{"formula": "4H-SiC", "xc": "EDIP (force field)", "remark": "without LO-TO splitting", "highest zone-center phonon [cm-1]": 1093, "observed": "SiC (3-layer polytype, F-43m): highest zone-centre phonon = 795 cm⁻¹ (Raman)"}
{"formula": "Ag3VO4", "sg": "C2/c", "xc": "r2SCAN", "remark": "without LO-TO splitting", "highest zone-center phonon [cm-1]": 818, "observed": "highest zone-centre phonon = 822 cm⁻¹ (powder, 295 K, Raman spectroscopy)"}